Simulation summary

Sc₂GaAl₃N₆ (space group Cm), -1% uniaxial strain along [001]
functional: DFT (PBEsol)
strain energy: 0.788 meV per atom
uniaxial tensile stress (negative in compression): -2.069 GPa

Mn3O4 (space group I41/amd), +2% biaxial strain in the (100) plane
functional: DFT (PBEsol)
remark: not the ground state
magnetic moment: 1.85 Bohr magnetons per atom
measured: unstrained Mn3O4 (body-centred tetragonal, I41/amd): saturation moment per atom 0.264 μB

ordered Ga₀.₆Al₀.₄Sb (space group C2)
functional: r2SCAN meta-GGA
hole eff. mass (directional harmonic avg.): 0.122 mₑ

HfTa₃C₂N₂ (space group P3m1)
functional: DFT (PBE)
E_f: -0.67 eV atom⁻¹

K₃As (space group Fm-3m), +2% biaxial strain in the (110) plane
functional: DFT-LDA
volume per atom: 30.9 Å³ per atom
measured: unstrained K3As (P63/mmc): volume 36.99 Å³/atom (diffraction)

KTi2TaO6 (space group P4mm), at 10 GPa
functional: DFT (PBE)
remark: not the ground state
change in cell volume: -16.63 %

In2O3 (space group C2/m)
functional: DFT (PBEsol)
mean first-shell distance at the In site: 2.163 Å

Nb₃Se₄ (space group P6₃/m)
functional: r2SCAN meta-GGA
volume per atom: 22.0 Å³ per atom
measured: volume 21.48 Å³/atom (diffraction)

ordered Sc₀.₄In₀.₄Ga₀.₂N (space group R3m), +0.75% biaxial strain in the (0001) plane
functional: DFT-LDA
remark: doubtful
hole eff. mass (directional harmonic avg.): 0.683 mₑ

Ba₃PbTa₂O₉ (space group P6₃/mmc)
functional: DFT (PBEsol)
E_f: -2.80 eV atom⁻¹

SrPbO₃ (space group Pm-3m)
functional: SevenNet-0 (machine-learned potential)
volume per atom: 15.8 Å³ per atom
measured: SrPbO3 (Pnma): volume 14.54 Å³/atom (diffraction)

CrAsO₄ (space group Pnma)
functional: PBE+U
volume per atom: 11.9 Å³ per atom

ordered HgS₀.₅Se₀.₅ (space group Pmc2₁)
functional: PET-OMat-S+D3(BJ) (machine-learned potential)
VRH shear modulus G: 13.56 GPa
polycrystalline Young's modulus (Hill): 37.35 GPa
Poisson's ratio (Voigt–Reuss–Hill average): 0.377
longitudinal sound speed in the polycrystalline material: 2.992 km s⁻¹
S-wave velocity of the polycrystalline material: 1.330 km s⁻¹
θD from the mean sound velocity: 147.6 K

SnGeC₃ (space group R3m)
functional: r2SCAN+SOC
density of states within about 0.2 eV of the Fermi energy: 0.047 states/eV per atom

MgCdHgS₃ (space group P3m1)
functional: DFT (PBEsol)
calculated density: 4.945 g/cm³
average nearest-neighbor distance: 2.490 Å
cell length a: 4.105 Å
cell length c: 9.975 Å
mean distance d_avg of the 4 nearest atoms from the S site: 2.508 Å

Sr₂BiNbO₆ (space group I4/m), at 7.5 GPa
functional: DFT-LDA
theoretical electronic band gap: 2.01 eV